First-principles data

| Crystal | Space group | Theory | Volume dependence of the magnetic moment, ∂ln m/∂ln V | B [GPa] | lab value |
|---|---|---|---|---|---|
| La₃Sn₃Y₂ | P6₃/mcm | r²SCAN | 0.92 | 51.2 | - |
| Fe2Ni | Pnma | r²SCAN | 0.49 | 185 | Fe2Ni (alloy, Fm-3m): bulk modulus = 101.6 GPa (298 K, adiabatic) |
| Co2Zn3Si | Fd-3m | r²SCAN | 3.47 | 154 | - |
| ZnCo(HPO₃)₂·5H₂O | P-1 | r2SCAN+U | -0.01 | 26.3 | - |
| Bi₂FeIrO₈ | Cmmm | r2SCAN+U | 0.67 | 142 | - |
| AlNiRuTi | F-43m | r²SCAN | 3.05 | 197 | - |
| MgMnZn₄ | F-43m | r²SCAN | 0.37 | 84.6 | - |
| CIn₂Sc₆ | Fm-3m | r²SCAN | 1.44 | 76.2 | - |